Simulation summary

At the DFT-PBE level, InBPSb in Pmm2, #25 shows an atomic volume of 22 Å^3/atom.
According to DFT-r2SCAN, ordered Ge0.0625Si0.9375 in Amm2, #38 has a theoretical minimum vertical band gap of 0.891 eV.
At the DFT-PBEsol level, B4 zinc monoxide (+1% uniaxial strain along [11-20]) shows an atomic volume of 12 Å^3/atom. When unstrained ZnO (P63mc) is measured, the volume is 11.80 Å³/atom (diffraction).
According to PBE+D3(BJ), AgBiO2 in P4mm, #99 (at 4.5 GPa) has a theoretical bandgap energy of 0.2 eV.
According to MACE-MPA-0 (machine-learned potential), CaLaBi2O6 in Fm-3m, #225 has an atomic volume of 17 Å^3/atom.
At the MACE-MPA-0 (machine-learned potential) level, Ag4Bi in Ccce shows an atomic volume of 22 Å^3/atom.
At the DFT-PBEsol level, hafnium(IV) silicate in C2, #5 shows a crystallographic density D_x of 3.745 g/cm³, an average nearest-neighbor distance of 1.749 Å, a lattice constant a of 9.185 Å and a Hf-site bond length averaged over the 4 nearest neighbours of 1.934 Å. In the lab, HfSiO4 (tetragonal, I41/amd) shows a density of 7 g/cm³ (298 K).
According to DFT (LDA), a 2D form of diarsenic triselenide (+0.8% uniaxial strain along a shortest lattice vector) has an electron affinity of 4.0 eV.
At the GFN1-xTB (tight binding) level, gallium monoarsenide in I4mm, #107 (at 1.5 GPa) shows a lowest optical-branch frequency at the BZ center (negative for an imaginary mode) of 136.2 cm-1.
According to DFT-r2SCAN, Y2In3AlN6 in Cm, #8 has a crystallographic density D_x of 6.819 g/cm³, an average nearest-neighbor distance of 2.182 Å, a lattice constant a of 14.04 Å, a b-axis lattice constant of 3.347 Å, a lattice parameter c of 6.761 Å and a β (conventional cell) of 104.0 degrees.
According to GFN1-xTB (tight binding), GaAl2P3 in Cc, #9 (+2.4% biaxial strain in the (010) plane) has an atomic volume of 23 Å^3/atom.
At the DFT-PBEsol level, SnSi2O6 in C222 (at 4 GPa) (remark: doubtful) shows a m_h* (harmonic average over directions) of 1.764 mₑ.
According to GW (G0W0 from PBE), ordered Zr0.75Hf0.25O2 in P-4m2, #115 (+0.75% biaxial strain in the (001) plane) has a theoretical bandgap energy of 5.5 eV.
At the PET-OMat-S (machine-learned potential) level, TaW in Cmmm, #65 (+2.4% biaxial strain in the (001) plane, other dimensions held) shows a lowest optical-branch frequency at the BZ center (negative for an imaginary mode) of 127.9 cm-1.
At the MACE-MPA-0 (machine-learned potential) level, a 2D form of SnSSe (+4.8% biaxial strain in its plane) (remark: without LO-TO splitting) shows a maximum zone-center phonon frequency (no LO-TO splitting) of 260 cm-1.
At the r²SCAN+rVV10 level, open-framework elemental silicon (Si24) shows a B_0 of 86 GPa. When it is measured, the bulk modulus is 91 GPa (powder, synchrotron X-ray diffraction in a diamond anvil cell).
According to revPBE+D3(BJ), ordered CdSe0.5Te0.5 in R-3m, #166 (+2.4% uniaxial strain along [0001]) has a near-Fermi-level density of states (DOS, window half-width ≈ 0.2 eV) of 0.280 states/eV per atom, a mean Fermi speed of 4.985 10⁵ m/s, a strain energy per atom of 2.568 meV atom⁻¹ and a σ_uniaxial (tensile > 0) of 1.444 GPa.
According to vdW-DF-cx, SrFe2P4O14 in P-1, #2 (remark: not the ground state) has a net magnetization of 0.5 μB/atom.
At the DFT-PBE level, LiCuTi4S8 in F-43m, #216 (remark: doubtful) shows a near-Fermi-level density of states (DOS, window half-width ≈ 0.4 eV) of 0.491 states/eV per atom.
At the HSE06@PBE level, GaAl4BN6 in Cm, #8 shows a theoretical bandgap energy of 4.8 eV.
At the DFT-PBE level, Hf2ZrTiN4 in Cmmm, #65 shows an atomic volume of 11 Å^3/atom.
At the DFT-PBE level, ordered Ta0.5Nb0.5C in R-3m, #166 (-2.25% uniaxial strain along [1-100]) shows an atomic volume of 11 Å^3/atom.
According to DFT-PBEsol, Pb2HfNbO6 in P4/mmm, #123 (-1.2% biaxial strain in the (110) plane) has a lattice strain Δd/d_0 of the (110) planes of 0.829 %.
According to WC, MgBi2TiO6 in R-3 (+3% biaxial strain in the (0001) plane, other dimensions held) has a theoretical bandgap energy of 2.5 eV.
At the DFT-PBEsol level, diruthenium trioxide in R-3c, #167 shows a near-Fermi-level density of states (DOS, window half-width ≈ 0.2 eV) of 0.661 states/eV per atom.
According to MACE-MPA-0 (machine-learned potential), Ni10Zn3Si3 in Amm2, #38 has a B_0 of 166 GPa.
According to DFT-PBEsol, CdZnGe4O10 in Amm2 (on the lattice of CdZnSn4O10) has a near-Fermi-level density of states (DOS, window half-width ≈ 0.4 eV) of 0.255 states/eV per atom.
At the SevenNet-l3i5 (machine-learned potential) level, ilmenite-type manganese metastannate (-2.25% biaxial strain in the (0001) plane, other dimensions held) shows a strain energy per atom of 16.00 meV atom⁻¹ and an average in-plane stress (tensile positive) of -9.573 GPa.
At the DFT (LDA) level, Ba2AsSbS6 in Fm-3m shows a crystallographic density D_x of 4.667 g/cm³, an average nearest-neighbor distance of 2.625 Å, a lattice constant a of 9.812 Å and an As-site bond length averaged over the 6 nearest neighbours of 2.402 Å.
At the SevenNet-0 (machine-learned potential) level, AlBN2 in C2/m, #12 (remark: doubtful: it includes the strain energy of another functional's geometry) shows an enthalpy of formation of -0.9 eV/atom.
According to DFT-HSE06, a 2D form of Hf4S3Te3Se2 (-2% biaxial strain in its plane) (remark: doubtful: the step to a band edge, which was taken from another method's bands, may not hold here) has a work function φ of 5.0 eV.
According to DFT (LDA), Ge2As2STe4 in R3m, #160 (-1% biaxial strain in the (0001) plane) has a theoretical minimum vertical band gap of 0.534 eV.